We ran Tersoff (force field) on Ge₅Si₇ [#156] and found that its minimum optical phonon frequency ω_min at the Γ point (imaginary modes negative) is 60.28 cm-1.

We ran GW (G0W0@PBEsol) on In₃BN₄ [#156] and found that its calculated bandgap energy is 0.74 eV.

When MgSn₂O₄ [#74] is calculated with DFT-LDA, the calculated lowest direct band-gap energy E_dir is 1.496 eV.

We ran r2SCAN+rVV10 on ordered WS₁.₅Te₀.₅ [#26] (uniaxial strain ∥ [100]: -2.4%) and found that its harmonic mean of the directional hole effective masses is 0.885 m₀.

When ordered Mg₀.₂Zn₀.₈O [#119] ((100)-plane biaxial strain: -4.5%) is calculated with GGA-PBE, the harmonic mean of the directional hole effective masses is 0.667 m₀, the E_strain is 32.04 meV per atom and the average in-plane stress (σ_xx + σ_yy)/2 (tensile > 0) is -8.840 GPa.

We ran r²SCAN on MnTe2 [Pa-3] (remark: doubtful: it includes the strain energy of another functional's geometry) and found that its formation enthalpy is -0.29 eV per atom. In the lab, it shows a formation enthalpy of -30 kcal/mol (298 K).

We ran DFT-LDA on ordered HgS₀.₆Se₀.₄ [#119] and found that its elastic modulus C44 is 23.31 GPa, its Poisson's ratio (Voigt–Reuss–Hill average) is 0.386, its longitudinal sound velocity v_l (polycrystalline) is 3.204 km/s, its transverse elastic wave velocity in the polycrystal is 1.383 km/s and its Debye temperature from elastic wave velocities is 156.8 K.

When purple gold [#225] (with the lattice vectors of AuIn₂) is calculated with GGA-PBEsol, the mean nearest-neighbour (NN) spacing is 2.830 Å and the average distance from the Al site to its 4 nearest neighbors is 2.830 Å.

We ran GGA-PBEsol on ordered Sn₀.₅Ge₀.₂₅Si₀.₂₅ [#115] and found that its formation enthalpy is 0.09 eV per atom.

When carbon [#227] (under biaxial strain of +3% in the (001) plane, other dimensions fixed) is calculated with GGA-PBEsol, the minimum optical phonon frequency ω_min at the Γ point (imaginary modes negative) is 1221 cm-1, the average ε_∞ is 5.975, the long-wavelength index of refraction (isotropic average) is 2.444 and the birefringence (n_e − n_o) is -0.070. Measurements on unstrained C (diamond, Fd-3m) find an electronic permittivity of 5.5 and a refractive index of 2.42 (average index). Measurements on unstrained C (graphite, P63/mmc) find a size of the birefringence of 0.5 (single crystal).

We ran r2SCAN+D4 on wurtzite aluminum nitride (at 9 gigapascals) and found that its harmonic mean of the directional hole effective masses is 0.700 m₀.

We ran SevenNet-l3i5 (machine-learned potential) on La₂HgSnO₆ [#148] and found that its minimum optical phonon frequency ω_min at the Γ point (imaginary modes negative) is 56.40 cm-1.

When YLuSe₂F₂ [#166] ((0001)-plane biaxial strain: +1.6%) is calculated with GGA-PBEsol, the harmonic mean of the directional hole effective masses is 0.420 m₀, the E_strain is 4.791 meV per atom and the average in-plane stress (σ_xx + σ_yy)/2 (tensile > 0) is 2.405 GPa.

We ran PET-OMat-S (machine-learned potential) on Cs₄PtPdC₄ [#164] and found that its formation enthalpy is -0.09 eV per atom.

When a freestanding sheet of ordered W₀.₅Mo₀.₅S₂ (biaxially strained in plane by -0.5%) is calculated with MACE-MPA-0+D3(BJ) (machine-learned potential), the E_strain is 0.923 meV per atom and the mean in-plane 2D stress (positive = tensile) is -1.025 N/m.

We ran GGA-PBEsol on Ca₂TiMnO₆ [#123] (remark: not the ground state) and found that its mass density is 4.277 g/cc, its mean nearest-neighbour (NN) spacing is 2.024 Å, its a-axis length is 3.793 Å, its unit-cell parameter c is 7.529 Å and its average distance from the Ca site to its 12 nearest neighbors is 2.676 Å.

When Zr6NiTe2 [P-62m] (+2.4% biaxial strain in the (0001) plane) is calculated with GGA-PBEsol, the average DOS within approximately ±0.2 eV of the Fermi level is 0.683 states/eV per atom, the E_strain is 15.93 meV per atom and the average in-plane stress (σ_xx + σ_yy)/2 (tensile > 0) is 4.839 GPa.

When CdZn5S6 [P3m1] (+2% biaxial strain in the (0001) plane) is calculated with GGA-PBE, the harmonic mean of the directional hole effective masses is 0.542 m₀, the E_strain is 6.226 meV per atom and the average in-plane stress (σ_xx + σ_yy)/2 (tensile > 0) is 2.443 GPa.

We ran PET-OMAD-S+D3(BJ) (machine-learned potential) on HfSnS₂Se₂ [#6] ((100)-plane biaxial strain: +0.8%) and found that its E_strain is 1.209 meV per atom and its average in-plane stress (σ_xx + σ_yy)/2 (tensile > 0) is 1.063 GPa.

We ran r²SCAN on a freestanding sheet of TiSnSSe₃ and found that its average DOS within approximately ±0.2 eV of the Fermi level is 0.174 states/eV per atom.

When STO [#38] is calculated with PET-OMAD-S (machine-learned potential), the cell volume per atom is 11.8 Å3/atom. Experiment gives SrTiO3 (Pm-3m) a volume of 11.85 Å³/atom (diffraction).

When BiSbTe₃ [#11] ((001)-plane biaxial strain: -1%) is calculated with PBE+D3(BJ) (remark: doubtful: the gap is so narrow that the bands may be inverted), the harmonic mean of the directional hole effective masses is 0.069 m₀. When BiSbTe3 (R-3m) is measured, the hole mass is 0.14 m_e (single crystal, cyclotron mass, p-type metallic sample, Shubnikov-de Haas oscillations).

When HfZrTi₄N₆ [#12] is calculated with optB88-vdW (remark: doubtful: it includes the strain energy of another functional's geometry), the formation enthalpy is -2.02 eV per atom.

When ordered Hg₀.₅Mg₀.₅S [#123] is calculated with PET-OMAD-S (machine-learned potential), the cell volume per atom is 19.0 Å3/atom.